First-principles data

Q: What does DFT-PBEsol give for MnFe7B4 (Cmm2, no. 35) (under biaxial strain of -1.2% in the (001) plane)?
A: The unit-cell parameter a is 4.084 angstrom, the length of lattice vector b is 6.998 angstrom, the length of lattice vector c is 7.095 angstrom, the D_calc is 8.011 g/cm^3, the avg. NN distance rNN is 2.097 angstrom and the shortest Mn–X distance (X in the first shell) is 2.122 angstrom.

Task: estimate the WC result for HfVSe4 (Cmmm).
Answer: electronic density of states near the Fermi level (within about 0.2 eV) 0.647 states/eV per atom, DOS spin polarization near EF 81.96 % and largest on-site spin moment 1.288 μB

Task: estimate the rigid-ion Morse (force field) result for ordered MgGe0.5Si0.5O3 (R3, no. 146).
Answer: volume per atom 9.6 Å3/atom

Q: What does DFT-PBE give for TiTa2NbRu4 (Cmmm, no. 65)?
A: The unit-cell parameter a is 6.615 angstrom, the length of lattice vector b is 8.701 angstrom, the length of lattice vector c is 4.349 angstrom, the D_calc is 12.04 g/cm^3, the avg. NN distance rNN is 2.701 angstrom and the shortest Ru–X distance (X in the first shell) is 2.648 angstrom.

Q: What does DFT-PBE give for pre-perovskite PbTiO3 (under biaxial strain of +0.75% in the (001) plane)?
A: The unit-cell parameter a is 12.78 angstrom, the length of lattice vector c is 3.784 angstrom, the D_calc is 6.519 g/cm^3, the avg. NN distance rNN is 1.932 angstrom, the shortest O–X distance (X in the first shell) is 1.783 angstrom and the longest O bond length in the first coordination shell is 1.961 angstrom.
Measurements on unstrained PbTiO3 (P4mm) find a density of 7.9 g/cm³ (single crystal). Measurements on unstrained PbTiO3 (I4/m) find a = 12.385, c = 3.82 Å (293 K, diffraction).

Q: What does DFT-PBE give for ordered Ga0.25Sc0.75N (Pmm2, no. 25) (external pressure of 8 GPa)?
A: The low-frequency dielectric constant is 76.1.

Task: estimate the DFT-PBE result for ordered PtGe0.5Si0.5 (P21, no. 4).
Answer: enthalpy of formation -0.42 eV per atom

Task: estimate the MACE-MPA-0 (machine-learned potential) result for Be (P63/mmc, no. 194).
Answer: incompressibility 169 GPa
In the lab, Be (P63/mmc) shows a bulk modulus of 119 GPa (isothermal).

Q: What does HSE06@PBE give for InGa2AlO6 (Cm) (+1% biaxial strain in the (001) plane)?
A: The calculated minimum direct band gap is 4.066 eV.

Task: estimate the PBEsol+D3 result for MgZnO2 (P3m1) (+2% biaxial strain in the (0001) plane) (remark: doubtful: it relaxed to a cell whose proportions differ from the given one's by over 8%).
Answer: lowest optical phonon frequency at Γ (imaginary shown as negative) 179.5 1/cm

Q: What does PET-OMAD-S (machine-learned potential) give for Ti2ZrMoSi4 (Pm, no. 6) (uniaxial strain ε = -1% along [001])?
A: The volume per atom is 14.9 Å3/atom.

Q: What does DFT-PBE give for RhGe (P63mc)?
A: The enthalpy of formation is 0.02 eV per atom.
Experiment gives RhGe (Pnma) a formation enthalpy of -113.8 kJ/mol (direct synthesis calorimetry).

Q: What does r2SCAN+D4 give for MgLa2O4 (I4/mmm) (+2.25% shear strain between [110] and [001]) (remark: doubtful)?
A: The hole effective mass (harmonic mean over directions) is 1.710 m_0.

Q: What does r2SCAN+rVV10 give for CrB2 (P63/mmc) (on the lattice of WB2)?
A: The c33 is 326.9 GPa, the c44 is 132.2 GPa, the Poisson's ratio (Voigt–Reuss–Hill average) is 0.086, the vL (polycrystal) is 8.851 km/s, the polycrystalline transverse sound velocity is 5.958 km/s and the elastic Debye temperature θD is 927.9 K.
Experiment gives unstrained CrB2 (P6/mmm) a Poisson's ratio of 0.206 (single crystal, 300 K, rectangular parallelepiped resonance) and a Debye temperature of 545 K (calorimetric, low-temperature specific heat).

Q: What does DFT (LDA) give for Pb2SSe (R-3m)?
A: The volume per atom is 25.7 Å3/atom.

Q: What does DFT-PBEsol give for FePt (Imm2, no. 44) (sheared by +5.4% between the [100] and [010] axes)?
A: The electronic density of states near the Fermi level (within about 0.2 eV) is 0.834 states/eV per atom, the DOS spin polarization near EF is -37.37 %, the largest on-site spin moment is 2.974 μB, the strain energy per atom is 18.29 meV per atom and the τ is 7.920 GPa.
Measurements on unstrained FePt (chemically ordered) find an ordered moment of 2.8 μB (for Fe, neutron diffraction).

Task: estimate the DFT-PBE result for ordered W0.25Mo0.75N (P-6m2, no. 187).
Answer: electronic density of states near the Fermi level (within about 0.2 eV) 0.368 states/eV per atom, GH 213.9 GPa, Hill-averaged Young's modulus 533.5 GPa, c11 609.1 GPa, c12 215.0 GPa and c13 198.0 GPa

Q: What does DFT (LDA) give for Ir2Pd (I4/mmm, no. 139) (uniaxial strain ε = -4.5% along [001])?
A: The electronic density of states near the Fermi level (within about 0.2 eV) is 1.110 states/eV per atom, the strain energy per atom is 26.75 meV per atom and the uniaxial normal stress (compression negative) is -14.00 GPa.

Q: What does rev-vdW-DF2 give for Mn2Sb2O5 (P-3m1, no. 164) (external pressure of 4.5 GPa)?
A: The relative volume change is -5.348 %.

Task: estimate the optB86b-vdW result for ordered Sc0.5Al0.5BN2 (P1, no. 1) (P1-ordered, unlike-pair fraction 67%) (remark: doubtful: it includes the strain energy of another functional's geometry).
Answer: enthalpy of formation -1.37 eV per atom

Q: What does revTPSS give for cubic perovskite PbSnO3 (Pm-3m)?
A: The volume per atom is 13.6 Å3/atom.
As measured, PbSnO3 (Fd-3m) has a volume of 15.39 Å³/atom (diffraction).

Task: estimate the PBE+U result for K3FeNi2F9 (P63/mmc).
Answer: volume per atom 14.4 Å3/atom

Task: estimate the MS2 result for MnAs2O6 (P-31m, no. 162).
Answer: largest on-site spin moment 4.590 μB

Q: What does r2SCAN+D3(BJ) give for HgBr (I4/mmm, no. 139) (lattice fixed to that of HgI)?
A: The calculated band gap Eg is 2.73 eV.

Q: What does MACE-MPA-0 (machine-learned potential) give for ordered AlP0.875As0.125 (R3, no. 146)?
A: The c44 is 39.06 GPa, the Poisson's ratio (Voigt–Reuss–Hill average) is 0.289, the Vickers hardness predicted by an empirical model is 6.011 GPa, the vL (polycrystal) is 7.055 km/s, the polycrystalline transverse sound velocity is 3.846 km/s and the elastic Debye temperature θD is 473.9 K.

Q: What does GW (G0W0@PBE) give for TiSnSi2O8 (P3, no. 143) (external pressure of 1.5 GPa)?
A: The calculated minimum direct band gap is 6.406 eV.

Q: What does DFT-PBE give for ordered Sn0.5Si0.125Ge0.375 (P3m1, no. 156) (biaxially strained by +3% in the (0001) plane, cell otherwise fixed)?
A: The strain energy per atom is 17.88 meV per atom and the mean biaxial stress (tension positive) is 3.083 GPa.

Task: estimate the DFT-PBEsol result for LuScSi2O7 (C2) (-3% biaxial strain in the (001) plane).
Answer: electron band mass 2.10 m_0

Q: What does PET-OMat-S (machine-learned potential) give for Ni2In-type Mn2Sn (P63/mmc, no. 194) (uniaxial strain ε = +1% along [1-100])?
A: The volume per atom is 16.1 Å3/atom.
Experimentally, unstrained Mn2Sn (P63/mmc) has a volume of 15.23 Å³/atom (diffraction).

Q: What does PBE+D3(BJ) give for WMoS2Se2 (P3m1)?
A: The unit-cell parameter a is 3.214 angstrom, the length of lattice vector c is 12.40 angstrom, the D_calc is 7.512 g/cm^3, the avg. NN distance rNN is 2.448 angstrom, the shortest Se–X distance (X in the first shell) is 2.525 angstrom and the longest Se bond length in the first coordination shell is 2.533 angstrom.

Q: What does SevenNet-l3i5 (machine-learned potential) give for Li4AgF5 (I4/mmm, no. 139)?
A: The lowest optical phonon frequency at Γ (imaginary shown as negative) is -155.3 1/cm.

Q: What does PET-OMAD-S (machine-learned potential) give for SbNbSe4 (Cmmm, no. 65)?
A: The enthalpy of formation is -0.31 eV per atom.